Computed values

At the WC level, Pd3Fe [Pmmm, no. 47] shows a magnetization M of 1.0 Bohr magnetons per atom. Experimentally, Pd3Fe (Pm-3m) has a saturation moment per atom of 1.09 μB (experimental moment per formula unit).
At the r²SCAN level, Nb2MnBa3O9 [P-3m1, no. 164] shows a magnetization M of 0.3 Bohr magnetons per atom. Experiment gives it a saturation moment per atom of 0.3267 μB (polycrystal, in a saturating field, 1.5 K, dc magnetization up to 35 T).
According to GGA-PBE, Sr2RhO2S2 [Imm2] (+3% biaxial strain in the (001) plane) has a magnetization M of 0.1 Bohr magnetons per atom.
At the WC level, FeCoPtRh [Pmmm] shows a magnetization M of 1.3 Bohr magnetons per atom.
According to PBE+U, RbKCrO3 [Cmce] has a magnetization M of 0.0 Bohr magnetons per atom.
According to MS2, Pb2Fe2Lu [I4/mmm, no. 139] has a magnetization M of 0.9 Bohr magnetons per atom.
According to GGA-PBE, CuPtCo [P3m1, no. 156] (biaxially strained by -1.6% in the (0001) plane) has a magnetization M of 0.6 Bohr magnetons per atom.
According to GGA-PBEsol, OsRb2Br6 [Fm-3m, no. 225] has a magnetization M of 0.2 Bohr magnetons per atom.
According to GGA-PBE, CoRhNi2 [Fm-3m, no. 225] has a magnetization M of 0.9 Bohr magnetons per atom.
According to r²SCAN, PtCo2Mn3Ge6 [Cmmm, no. 65] has a magnetization M of 0.5 Bohr magnetons per atom.
According to DFT-LDA, V2MnCrO8 [C2/m, no. 12] (biaxially strained by +1% in the (001) plane) has a magnetization M of 0.6 Bohr magnetons per atom.
According to GGA-PBE, MoVS2Te2 [P-6m2, no. 187] (in the WMoS2Te2 lattice) has a magnetization M of 0.1 Bohr magnetons per atom.
According to DFT-LDA, Ni3Ag2SbO8 [R-3m, no. 166] (under 8 GPa pressure) has a magnetization M of 0.2 Bohr magnetons per atom.
According to GGA-PBEsol, HgMn2Te3 [I-4m2, no. 119] (↑↓↑↓ spin stacking of (110) planes) has a magnetization M of 0.0 Bohr magnetons per atom.
At the SCAN level, FeAlN2O8 [C2] shows a magnetization M of 0.4 Bohr magnetons per atom.
At the GGA-PBEsol level, cubic CrPbO3 (in the PbTiO3 lattice) shows a magnetization M of 0.4 Bohr magnetons per atom.
At the r²SCAN level, Mn2Pb3O7 [I4/mmm, no. 139] shows a magnetization M of 0.5 Bohr magnetons per atom.
According to LAK, La2ScTiO6 [P4/mmm] (at 8 GPa) (remark: doubtful) has a magnetization M of 0.1 Bohr magnetons per atom.
At the PBE+D3(BJ) level, TaHfVSe6 [P3m1, no. 156] (+3% biaxial strain in (0001), no Poisson relaxation) shows a magnetization M of 0.1 Bohr magnetons per atom.
According to revPBE, a 2D form of V3GeSe8 (in-plane εxx = εyy = +4.8%) has a magnetization M of 0.1 Bohr magnetons per atom.
At the GGA-PBEsol level, Ti3VO8 [Cmmm] (+2.4% biaxial strain in the (100) plane, other dimensions held) shows a magnetization M of 0.1 Bohr magnetons per atom.
At the GGA-PBE level, Ni7FePt6 [P4/mmm, no. 123] shows a magnetization M of 0.3 Bohr magnetons per atom.
According to vdW-DF, CoRh [P-6m2, no. 187] has a magnetization M of 1.3 Bohr magnetons per atom.
According to PBE+D3(BJ), WReS2Se2 [P3m1] has a magnetization M of 0.0 Bohr magnetons per atom.